Calculated properties

With HISS, we obtain for wurtzite-stannite Cu<sub>2</sub>CdGeS<sub>4</sub> (on the r2SCAN structure) a computed smallest direct gap of 2.22 eV. Experiment gives it a band gap of 2.05 eV (orthorhombic wurtzite-like, quoted from earlier experiment). With HSE06+D3, we obtain for half-Heusler TiNiSn a computed smallest direct gap of 1.62 eV. Calculations on Mg2Si (space group Fm-3m) with DFT-r2SCAN yield a computed smallest direct gap of 2.48 eV. Experimentally, it has a smallest direct gap of 2.17 eV (roughly, at 77 K, by reflectivity). Calculations on half-Heusler YNiSb with MS2 yield a computed smallest direct gap of 1.25 eV. Calculations on jamesonite (Pb<sub>4</sub>FeSb<sub>6</sub>S<sub>14</sub>) with r2SCAN0 yield a computed smallest direct gap of 3.07 eV. With r2SCAN+rVV10, corrected for spin-orbit coupling, we obtain for monoclinic WO<sub>3</sub> (space group P2<sub>1</sub>/c, no. 14) a computed smallest direct gap of 2.19 eV. In the lab, it shows a smallest direct gap of 3.5 eV (direct optical gap, photoelectrochemical). Calculations on GdCd<sub>4</sub>O(BO<sub>3</sub>)<sub>3</sub> (space group Cm, no. 8) with r2SCAN+D3 yield a computed smallest direct gap of 2.77 eV. With r2SCANh, we obtain for Cd<sub>4</sub>As<sub>2</sub>Br<sub>3</sub> (space group Pa-3, no. 205) a computed smallest direct gap of 1.97 eV.